formula	symmetry	experimental value	theory	remark	atomic volume [Å3/atom]
intermetallic Fe3Co2Pd	No. 123	-	PET-OMat-S (machine-learned potential)	-	12.3
intermetallic Ti6TaMoCu4	No. 139	-	EAM (force field)	doubtful: it relaxed to a cell whose proportions differ from the given one's by over 8%	15.6
intermetallic TiPd4	No. 87	-	EAM (force field)	-	15.5
IrB2 (iridium boride)	No. 59	-	r2SCAN meta-GGA	-	9.6
Au6Ca3Si5Ge	No. 42	-	PET-OMat-S (machine-learned potential)	-	19.7
intermetallic MoMn2Al	No. 123	-	DFT (PBEsol)	-	12.5
Zr6Se3S	Amm2	-	PET-MAD-S 1.6 (machine-learned potential)	-	21.7
MgCd3S4	P-43m	-	HSE06 hybrid DFT	-	24.8
Bi3NaO4Br2	No. 38	-	HSE06 hybrid DFT	-	19.7
Co6HfTi2Si6 (cobalt hafnium titanium silicide)	No. 69	-	r²SCAN+rVV10	-	12.7
intermetallic HfZn8	No. 139	-	vdW-DF-C09	-	14.5
In3GaTe3Se	P1	-	PET-MAD-S 1.6 (machine-learned potential)	-	27.9
intermetallic TiNi2	No. 69	-	r2SCAN meta-GGA	-	12.2
intermetallic W2Pt6CuAg3	No. 107	-	DFT (PBEsol)	-	15.2
Sn2OFBr	No. 67	-	HSE06 hybrid DFT	-	20.6
β-Sr2GeN2	-	Sr2GeN2 (P42/mbc): volume 18.74 Å³/atom (diffraction)	r²SCAN+rVV10	-	18.6
ScLaO2Se	No. 63	-	SevenNet-0 (machine-learned potential)	-	18.4
Rb3LuSc2Po6	C2/m	-	HSE06 hybrid DFT	-	37.6
Be2Si2PSbAs2	No. 1	-	DFT (PBEsol)	-	19.4
Bi2Ga2Pt4Zr3Hf	No. 5	-	r2SCAN meta-GGA	-	21.3
CsCu5Se3 (cesium copper selenide)	No. 51	volume 20.49 Å³/atom (300 K, diffraction)	DFT (PBEsol)	-	19.8
Pt2CuIn	I4/mmm	-	r²SCAN+SOC	-	15.4
intermetallic CuZn3Ga	No. 63	-	r²SCAN+rVV10	-	14.1
BiPbO2F	No. 11	-	HSE06 hybrid DFT	-	18.4
Y2Ga3ScN6	C2	-	r2SCAN meta-GGA	-	11.6
intermetallic ZrMnZn4	No. 216	-	DFT (PBEsol)	-	14.3
Al4TeS3Se2	No. 8	-	PET-MAD-S 1.6 (machine-learned potential)	-	26.9
Mg4CuAu2Ge (magnesium copper gold germanide)	No. 12	-	r2SCAN meta-GGA	-	17.1
BeCdSn2As4	I-42m	-	r2SCAN meta-GGA	-	25.1
intermetallic TaNb3Ir8	No. 1	-	r2SCAN meta-GGA	-	15.4
intermetallic LiBaBi	No. 194	-	SevenNet-0 (machine-learned potential)	-	33.8
intermetallic Nb5Mo4Al	No. 123	-	MACE-MPA-0 (machine-learned potential)	-	16.9